Computed values

trigonal CsAu3Se2 (cesium gold selenide) (space group No. 164), biaxial ε_∥ = -1.5%, (10-10) plane | MACE-MPA-0+D3(BJ) (machine-learned potential) | average volume per atom 29 Å³/atom [experiment: unstrained CsAu3Se2 (P-3m1): volume 29.64 Å³/atom (diffraction)]
Sr2RuBiO6 (space group P4/mmm), on the lattice of Sr2RuNbO6 | GGA-PBE (remark: doubtful) | spin polarisation of the electronic states near the Fermi level -55.41 %
tetragonal ordered Hf0.75Ti0.25S2 (space group No. 115) | GGA-PBE | conduction-band effective mass 0.20 m0
triclinic In2GaAlP4 (indium gallium aluminum phosphide) (space group No. 1), Cm-ordered, unlike-pair fraction 54% | GGA-PBE (remark: doubtful: it includes the strain energy of another functional's geometry) | configurational energy relative to the ordered Cm structure containing 46% unlike pairs -9.932 meV atom⁻¹
tetragonal CoFeN2 (cobalt iron nitride) (space group No. 115), +2.4% biaxial (001) strain at constant perpendicular cell length | PET-OMat-S (machine-learned potential) | lowest ω_opt(Γ) (< 0 if imaginary) 142.5 cm⁻¹
Nb (space group Fm-3m) | r²SCAN | average band velocity magnitude at E_F 5.242 10⁵ m/s
tetragonal ordered W0.5Mo0.5S3 (space group No. 123) | r²SCAN (remark: doubtful) | electronic DOS in a window of about ±0.2 eV centered on the Fermi energy 0.599 states/eV per atom
tetragonal SrCaTi2O6 (strontium calcium titanium oxide) (space group No. 121), under 6 GPa | SCAN | theoretical E_g^dir 2.802 eV
monoclinic Al2SiO5 (space group No. 15) | GGA-PBEsol | formation enthalpy -3.0 eV/atom [experiment: Al2SiO5 (sillimanite, Pnma): formation enthalpy -2585.8 kJ/mol (298.15 K)]
trigonal ordered SnS1.5Se0.5 (space group No. 156), biaxial ε_∥ = +1%, (0001) plane | PBE+D3(BJ) | total energy per atom referenced to zero strain 1.868 meV atom⁻¹ | average in-plane stress (tensile positive) 1.362 GPa
Pd2GeSi (space group P21) | PBE+rVV10L (remark: doubtful: it includes the strain energy of another functional's geometry) | formation enthalpy -0.4 eV/atom
monoclinic Se3Cl2 (space group No. 14) | r2SCAN+D3(BJ) | first-shell ⟨d⟩ at the Se site 2.711 Å
orthorhombic RuWO5 (ruthenium tungsten oxide) (space group No. 38), biaxial ε_∥ = +1.5%, (100) plane | GGA-PBEsol (remark: doubtful) | total energy per atom referenced to zero strain 9.078 meV atom⁻¹
Ga2AlNAs2 (space group I-4m2) | PBE+D4 (remark: without LO-TO splitting) | maximum zone-center phonon frequency (no LO-TO splitting) 476 cm⁻¹
orthorhombic ScB6N7 (space group No. 42) | PBE+D3(BJ) | harmonic average of the effective mass of holes over crystal directions 1.077 m0
hexagonal-diamond Ge, biaxial ε_∥ = +1.5%, (0001) plane | GGA-PBE | total energy per atom referenced to zero strain 4.399 meV atom⁻¹ | average in-plane stress (tensile positive) 2.027 GPa